Calculated properties

DFT (LDA) run on Nb4SSe7 [P3m1], -1% biaxial strain in the (0001) plane (remark: doubtful) finished: DOS near EF (about ±0.4 eV) = 0.687 states/eV per atom
DFT-PBEsol run on CaCu5-type SrCu5, ε_biax = -3% in the (0001) plane (remark: doubtful) finished: energy relative to the unstrained structure = 10.37 meV per atom
DFT-PBE run on MgCd2Te3 [P63mc] finished: Voigt–Reuss–Hill shear modulus = 12.55 GPa, E_VRH = 33.59 GPa, single-crystal elastic constant C11 = 52.61 GPa, single-crystal elastic constant C12 = 28.31 GPa, single-crystal elastic constant C13 = 22.61 GPa
DFT-PBEsol run on Nb3WNi4Si4 [Pm], in the unit cell of Nb3WPd4Si4 finished: DOS near EF (about ±0.4 eV) = 0.628 states/eV per atom
DFT-PBE run on CaPdCoSb2 [P-4m2] finished: average volume per atom = 22.2 Å³/atom
DFT-PBE run on B4 MgO, [1-100]–[0001] shear strain: +3.6% finished: effective mass of electrons = 0.34 m₀
revPBE run on Co2NiSi6 [I4/mmm] finished: enthalpy of formation = -0.41 eV/atom
DFT-PBE run on HfTa [P4/mmm] finished: average volume per atom = 20.4 Å³/atom
DFT-PBEsol run on Pd4GeSi3 [P21/m] finished: DOS near EF (about ±0.4 eV) = 0.269 states/eV per atom
vdW-DF-C09 run on ScInAlN3 [Cm], ε_biax = -3.6% in the (001) plane finished: calculated min. direct gap = 2.126 eV
DFT (LDA) run on Ti2SiGe [P-6m2], ε_biax = -2% in the (11-20) plane (remark: doubtful) finished: DOS near EF (about ±0.2 eV) = 0.439 states/eV per atom
rVV10 run on TiOCl [Pmmn], +3% biaxial strain in the (001) plane finished: average volume per atom = 16.8 Å³/atom; vs measured: unstrained TiOCl (Pmmn): volume 17.06 Å³/atom (diffraction)
MACE-MPA-0+D3(BJ) (machine-learned potential) run on ScYAl2O6 [Imm2] finished: enthalpy of formation = -3.49 eV/atom
PET-OMat-S (machine-learned potential) run on L10 FePt finished: average volume per atom = 13.0 Å³/atom; vs measured: volume 13.80 Å³/atom (diffraction)
HSE06@PBE run on Ga2S2Te [I41md] finished: calculated electronic band gap = 2.86 eV
HSEsol run on Bi2RuFeO6 [P4/mmm], at 8 GPa finished: net magnetic moment μ = 0.62 μB/atom
DFT (LDA) run on PtNi3Al4 [P4/mmm], [001]–[110] shear strain: +5.4% finished: DOS near EF (about ±0.2 eV) = 0.400 states/eV per atom
RPBE run on NiCu2 [Fm-3m] (remark: without LO-TO splitting) finished: ω_max(Γ) = 241 cm-1
DFT-PBE run on Sn3N4 [I-43d] (remark: doubtful: it includes the strain energy of another functional's geometry) finished: relative energy vs. the P31c polymorph = 25.45 meV per atom
PET-OMat-S (machine-learned potential) run on WNbAl10 [P312], -1% axial strain in the [0001] direction finished: energy relative to the unstrained structure = 1.055 meV per atom, uniaxial stress (tension positive) = -2.120 GPa
DFT-PBEsol run on AgFeMn2O6 [R3] (remark: doubtful: the gap is so narrow that the bands may be inverted) finished: hole effective mass (harmonic mean over directions) = 2.718 m₀
r2SCAN+rVV10 run on ReW3Se4Te4 [P3m1] finished: average volume per atom = 23.1 Å³/atom
MS2 run on Li2FCl [P4/mmm] finished: effective mass of electrons = 0.54 m₀
EAM (force field) run on CoAg2Cu [P-6m2] finished: average volume per atom = 14.6 Å³/atom
DFT-PBE run on Ba2TiSnO6 [P4/mmm], ε_biax = -1.6% in the (100) plane (remark: doubtful) finished: calculated electronic band gap = 1.87 eV
DFT-r2SCAN run on pseudobrookite MgTi2O5, ε_biax = -2% in the (100) plane finished: energy relative to the unstrained structure = 8.416 meV per atom, average in-plane stress (tensile positive) = -5.742 GPa
rVV10 run on Ge4S2TeSe [Pm] finished: cell parameter a = 4.591 Å, lattice constant b = 3.912 Å, lattice constant c = 11.16 Å, density = 4.651 g/cm3, average nearest-neighbour interatomic distance = 2.532 Å, angle between the a and c axes of the conventional cell = 90.14 °
LDA+U run on WMoO6 [P4mm] finished: average volume per atom = 13.7 Å³/atom
DFT-r2SCAN run on PbMg3S4 [R3m], at 1 GPa finished: effective mass of electrons = 0.81 m₀
rVV10 run on 2H-WS2 [P63/mmc], ε_biax = +3% in the (0001) plane finished: cell parameter a = 3.310 Å, lattice constant c = 12.32 Å, density = 7.044 g/cm3, average nearest-neighbour interatomic distance = 2.462 Å, shortest W–neighbor distance in the first coordination shell = 2.462 Å, longest W–X distance (X = first-shell neighbor) = 2.462 Å; vs measured: unstrained WS2 (C7, P63/mmc): a = 3.16, c = 12.3 Å; unstrained WS2 (hexagonal, P63/mmc): density 7.5 g/cm³ (298 K)
MS2 run on ZnSiN2 [R3m], at 15 GPa finished: average volume per atom = 9.7 Å³/atom
MACE-MPA-0 (machine-learned potential) run on BaPtGe [P-6m2] finished: enthalpy of formation = -0.78 eV/atom